Comparing methods with experiment: highest zone-center phonon (calculated without LO-TO splitting)

distorted 1T-NbTe2: calculated: r2SCAN+rVV10 269 cm⁻¹ | lab: 254.1 cm⁻¹ (monoclinic distorted 1T, Raman spectroscopy)
chalcopyrite AgGaSe2: calculated: HSE06 hybrid DFT 241.3 cm⁻¹; DFT (PBEsol) 236.3 cm⁻¹; DFT (PBE) 224.7 cm⁻¹; PET-OMAD-S+D3(BJ) (machine-learned potential) 247.7 cm⁻¹; DFT-LDA 247.7 cm⁻¹ | lab: 252.1 cm⁻¹ (polarised infrared spectroscopy); 252 cm⁻¹ (by infrared spectroscopy); 254.8 cm⁻¹ (Raman scattering)
perovskite SmMnO3: calculated: r2SCAN+U 616 cm⁻¹ | lab: 606.6 cm⁻¹ (polarized micro-Raman at room temperature)
millerite (NiS) (R3m): calculated: DFT (PBEsol) 391.5 cm⁻¹; PET-OMAD-S (machine-learned potential) 385.1 cm⁻¹ | lab: 370 cm⁻¹ (Raman)
monoclinic CuO (C2/c): calculated: r2SCAN meta-GGA 616 cm⁻¹; DFT (PBEsol) 541 cm⁻¹; DFT (PBE) 518 cm⁻¹; SCAN 646 cm⁻¹; DFT-LDA 560 cm⁻¹ | lab: 633.5 cm⁻¹ (monoclinic tenorite, powder, in situ Raman); 625 cm⁻¹ (monoclinic (tenorite), powder, 300 K, Raman spectroscopy)
Ni3TeO6 (R3): calculated: r2SCAN+U 678 cm⁻¹ | lab: 693 cm⁻¹ (single crystal, 4 K, polarized Raman)
willemite-type Zn2GeO4: calculated: rigid-ion Morse (force field) 882.4 cm⁻¹; DFT (PBEsol) 770.3 cm⁻¹; PET-OMAD-S+D3(BJ) (machine-learned potential) 778.6 cm⁻¹; HSE06 hybrid DFT 807 cm⁻¹; r2SCAN meta-GGA 797.8 cm⁻¹ | lab: 802 cm⁻¹ (micro-Raman)
monoclinic Sr2ZnWO6: calculated: r2SCAN meta-GGA 840 cm⁻¹ | lab: 855 cm⁻¹ (powder, Raman)